NaCl-type ytterbium(II) sulfide / B3LYP / formation enthalpy -2.3 eV per atom; vs expt.: formation enthalpy = -97.9 kcal/mol, or -2.12 eV/atom (298 K)
rock-salt LaP (Fm-3m) / r2SCAN meta-GGA / formation enthalpy -1.8 eV per atom; vs expt.: formation enthalpy = -72.2 kcal/mol (NaCl type)
Cu2Sc (I4/mmm, no. 139) / r²SCANh / formation enthalpy -0.2 eV per atom
half-Heusler CoZrSb / HSEsol / formation enthalpy -0.7 eV per atom
CdNa2Ge2S6 (Cc, no. 9) / optB86b-vdW / formation enthalpy -0.7 eV per atom
cubic lanthanum sesquioxide / DFT (PBEsol) / formation enthalpy -3.5 eV per atom; vs expt.: La2O3 (A-type, P-3m1): formation enthalpy = -1794 kJ/mol
manganese distannide (I4/mcm, no. 140) / BLYP / formation enthalpy 0.2 eV per atom; vs expt.: formation enthalpy = -27.4 kJ/mol (tetragonal, 298 K)
beta-sodium ferrite / revPBE / formation enthalpy -1.4 eV per atom; vs expt.: formation enthalpy = -698.3 kJ/mol, or -1.809 eV/atom (orthorhombic, 298 K)
skutterudite rhodium triantimonide / HSE06, corrected for spin-orbit coupling / formation enthalpy -0.6 eV per atom; vs expt.: formation enthalpy = -140 kJ/mol (give or take 0.022, by direct synthesis calorimetry)
AuCu3-type In3Tm / revPBE+D3 / formation enthalpy -0.4 eV per atom
antimony arsenide (R3m, no. 160) / r²SCAN+rVV10 / formation enthalpy 0.0 eV per atom
trizinc diarsenide (P42/nmc, no. 137) / RPBE / formation enthalpy -0.1 eV per atom; vs expt.: formation enthalpy = -136 kJ/mol, or -0.282 eV/atom
Ag5SbS4 (Cmc21, no. 36) / vdW-DF2 / formation enthalpy -0.2 eV per atom
C15 GdFe2 (Fd-3m) / DFT (PBEsol) / formation enthalpy -0.1 eV per atom; vs expt.: formation enthalpy = -0.12 eV per atom (at 298 K, by solution calorimetry)
C1b NiMnSb / vdW-DF3-opt2 / formation enthalpy -0.2 eV per atom
sodium trifluoromanganate (Pnma, no. 62) / r²SCAN+U / formation enthalpy -3.0 eV per atom